Simulation summary

Calculations on hexagonal boron nitride (+3.6% [1-100]/[11-20] shear strain) with LDA yield a computed smallest direct gap of 3.404 eV. Experiment gives BN (hexagonal (layered), P63/mmc) a smallest direct gap of 6.42 eV (film, 300 K, photocurrent excitation spectroscopy).

Calculations on rhombohedral La2ScAlO6 (R-3) with rSCAN yield a computed smallest direct gap of 5.199 eV.

With PBE+D4, we obtain for an isolated sheet of In6Se5S (+2% uniaxial strain along the shortest lattice vector) (remark: doubtful) an ionization potential of 5.9 eV.

Calculations on tetragonal PtNiGa2 (P4/mmm) ((001) biaxial strain, ε = +2.4%) with GGA-PBEsol yield a volume of 13 Å³ per atom.

With PBE+D4, we obtain for trigonal BAlAsSb (P3m1) a computed band gap of 0.6 eV.

Calculations on CuPt-ordered GaP0.5As0.5 (R3m) (uniaxially strained by -1% along [11-20]) with GGA-PBE yield a lattice constant c of 19.52 Å, a density of 4.604 g/cm³, a mean distance to the nearest neighbour of 2.406 Å, a shortest distance from As to its first shell of neighbours of 2.447 Å, a longest distance from As to its first shell of neighbours of 2.484 Å and a mean transverse strain of 0.214 %.

Calculations on an isolated sheet of WTiMoS6 (uniaxially strained in-plane by -0.5%, normal to a shortest lattice vector) with GGA-PBE yield a lattice constant a of 3.230 Å, a lattice constant b of 16.78 Å, a mean distance to the nearest neighbour of 2.405 Å, a height between the outermost atoms of 3.199 Å, a shortest distance from S to its first shell of neighbours of 2.383 Å and a longest distance from S to its first shell of neighbours of 2.498 Å.

Calculations on trigonal InNb2AsS4 (P-3m1) with PET-OMat-S (machine-learned potential) yield a volume of 20 Å³ per atom.

Calculations on tetragonal LiAu6Cd (P4/mmm) with GGA-PBEsol yield a density of states within about 0.2 eV of the Fermi level of 0.311 states/eV per atom.

Calculations on monoclinic PdNi3Ge2Si2 (Pm) (under 3 GPa pressure) with GGA-PBE yield a density of states within about 0.2 eV of the Fermi level of 0.319 states/eV per atom.

With GGA-PBEsol, we obtain for monoclinic niobium(V) oxide (P2/m) a formation energy of -2.7 eV per atom. Experimentally, it has a formation enthalpy of -454 kcal/mol (high-temperature form, 298 K).

With HSE06, we obtain for monoclinic TaNbO5 (Pm) a computed smallest direct gap of 3.720 eV.

Calculations on rock-salt titanium mononitride (Fm-3m) (uniaxially strained by +1% along [001]) with PBE+D3(BJ)-ATM (remark: without LO-TO splitting) yield a highest zone-center phonon frequency of 534 cm⁻¹.

With PET-MAD-S 1.6 (machine-learned potential), we obtain for rhombohedral SnSi4C3Ge2 (R3m) an elastic constant C44 of 45.49 GPa.

Calculations on Co2Ni2Cu (R-3m) (-1.5% biaxial strain in the (0001) plane) with GGA-PBEsol yield a net magnetic moment of 0.9 μB per atom.

With GW (G₀W₀@PBE), we obtain for rock-salt LiCl (Fm-3m) a computed band gap of 9.1 eV. Experiment gives LiCl (Fm-3m) a band gap of 9.5 eV (NaCl structure, approximate value).

Calculations on rhombohedral ordered Ga0.5Al0.5N (R-3m) with GGA-PBEsol yield a static dielectric constant of 30.

Calculations on HfSn2O6 (P-3m1) with GGA-PBE yield a density of 8.441 g/cm³, a mean distance to the nearest neighbour of 2.197 Å, a lattice constant a of 3.564 Å and a mean distance from the Sn site to its 8 nearest neighbours of 2.221 Å.

With GW (G₀W₀@PBE), we obtain for monoclinic sodium hydroxide (+2.25% biaxial (010) strain at constant perpendicular cell length) a computed band gap of 5.7 eV.

Calculations on TaVS5 (C2/m) with LDA yield a computed band gap of 0.0 eV.

Calculations on SnGe2N4 (R3m) with LDA (remark: doubtful: it includes the strain energy of another functional's geometry) yield a formation energy of -0.2 eV per atom.

Calculations on trigonal Ta2NbN3 (P3) (uniaxially strained by -2.4% along [11-20]) with RPBE (remark: doubtful: the average over energy may be far from the value at the Fermi level itself, and can even change the other way) yield a density of states within about 0.4 eV of the Fermi level of 0.124 states/eV per atom.

With GGA-PBE, we obtain for L12 MnZn3 (Pm-3m) (antiferromagnetic order between adjacent (111) planes) a density of states within about 0.4 eV of the Fermi level of 0.695 states/eV per atom, a largest spin moment on one atom of 2.768 μB and an energy relative to the ferromagnetic start of 214.4 meV per Mn atom. Experiment gives MnZn3 (α) an ordered moment of 2.5 μB (for Mn, neutron diffraction).

With LDA (VWN), we obtain for rhombohedral Nb2CN (R-3m) (remark: doubtful: it includes the strain energy of another functional's geometry) an energy relative to the P4/mmm order of -22.33 meV/atom.